KTe in #55 / r2SCAN+D3(BJ) / lowest optical phonon at the zone centre (negative if imaginary): 27.91 cm⁻¹
AlVO4 in #216 / DFT-PBEsol / lowest optical phonon at the zone centre (negative if imaginary): 18.28 cm⁻¹ / mean electronic relative permittivity: 2.567 / long-wavelength refractive index (mean over directions): 1.602 / birefringence (extraordinary less ordinary index): 0.000
MnCoPtNi in Pmmm, -1.5% biaxial strain in the (001) plane / DFT-PBEsol / lowest optical phonon at the zone centre (negative if imaginary): 150.1 cm⁻¹
Sc2Te3 in C2/c / DFT-PBEsol / lowest optical phonon at the zone centre (negative if imaginary): 42.66 cm⁻¹
CuAl3P2S2 in #115 / DFT (r2SCAN) / lowest optical phonon at the zone centre (negative if imaginary): 81.15 cm⁻¹ / mean lattice thermal conductivity at 300 K: 11.90 W/(m K) / lattice thermal conductivity across the c axis at 300 K: 14.55 W/(m K) / lattice thermal conductivity along the c axis at 300 K: 6.608 W/(m K) / mean lattice thermal conductivity at 300 K with a single isotope of each element: 11.95 W/(m K)
L12 Fe3Pt in #221, +2.4% biaxial (110) strain at constant perpendicular cell length / DFT-PBEsol / lowest optical phonon at the zone centre (negative if imaginary): 123.3 cm⁻¹
HT-LiCoO2 / DFT-PBEsol / lowest optical phonon at the zone centre (negative if imaginary): 246.2 cm⁻¹ / mean lattice thermal conductivity at 300 K: 28.68 W/(m K) / lattice thermal conductivity across the c axis at 300 K: 39.45 W/(m K) / lattice thermal conductivity along the c axis at 300 K: 7.146 W/(m K) / mean lattice thermal conductivity at 300 K with a single isotope of each element: 29.19 W/(m K); vs expt.: thermal conductivity = 4 W/(m K) (polycrystal, 280 K, steady-state)
ordered Hg0.75Zn0.25S0.75Se0.25 in #156 / Stillinger-Weber (force field) / lowest optical phonon at the zone centre (negative if imaginary): 36.18 cm⁻¹
PbSi4C in #44, -1.2% strain applied along the [010] axis / DFT (r2SCAN) / lowest optical phonon at the zone centre (negative if imaginary): 74.57 cm⁻¹
BAl2As2Sb in Pm / DFT-PBEsol / lowest optical phonon at the zone centre (negative if imaginary): 63.75 cm⁻¹
SrPdH6 in #166 / PBEsol+SOC / lowest optical phonon at the zone centre (negative if imaginary): 92.29 cm⁻¹
SO2 in #19, +4.5% shear deformation between [001] and [010] / rVV10 / lowest optical phonon at the zone centre (negative if imaginary): 57.89 cm⁻¹